Simulation summary

Compound, Space group, Case, Functional, Result, measured
cubic perovskite monostrontium ruthenate, -, at 2.5 GPa, PBEsol, average DOS within approximately ±0.2 eV of the Fermi level 0.591 states/eV per atom; spin polarization near the Fermi level 7.95 %; largest single-site spin moment (m_max) 0.734 μB, "SrRuO3 (Pnma) at ambient pressure: ordered moment 1.4 μB (for Ru, neutron powder diffraction)"
ordered AlP0.5As0.5, "P-4m2, No. 115", -, RPBE+D3+SOC, calculated Eg (direct) 1.475 eV, -